{"compound": "YPdSb", "space_group": "F-43m", "method": "HSE06+D3", "calculated E_g (direct) [eV]": 1.44, "D_calc [g/cm³]": 7.85, "formation energy with respect to competing phases [meV/atom]": -137}
{"compound": "SrPtAl3", "space_group": "I4mm", "method": "DFT-r2SCAN", "D_calc [g/cm³]": 5.82, "formation energy with respect to competing phases [meV/atom]": 66, "cohesive energy (E_coh) [eV/atom]": 4.38, "density of states at the Fermi level [per eV per atom]": 0.40}
{"compound": "Cd3BeTe4", "space_group": "P-43m", "method": "r²SCAN+rVV10", "D_calc [g/cm³]": 5.71, "formation energy with respect to competing phases [meV/atom]": 30, "cohesive energy (E_coh) [eV/atom]": 2.71}
{"compound": "CoNi", "space_group": "R-3m", "method": "DFT-r2SCAN", "maximum magnetic moment on an individual atom [μ_B]": 1.97, "saturation magnetisation μ_0M_s [T]": 1.41, "abs(P(E_F)) [%]": 74, "energy gain of the FM state over the most stable alternative spin configuration [meV per magnetic atom]": 94, "expt.": "CoNi (alloy, Fm-3m): ordered moment = 1.8 μB (for Co, neutron diffuse scattering), saturation moment per atom = 1.235 μB (magnetic induction)"}
{"compound": "KZnSb", "space_group": "P6_3/mmc", "method": "r²SCAN+rVV10", "static dielectric constant": 12}
{"compound": "Cs2AgLuBr6", "space_group": "Fm-3m", "method": "DFT-HSE06", "calculated band gap [eV]": 4.4}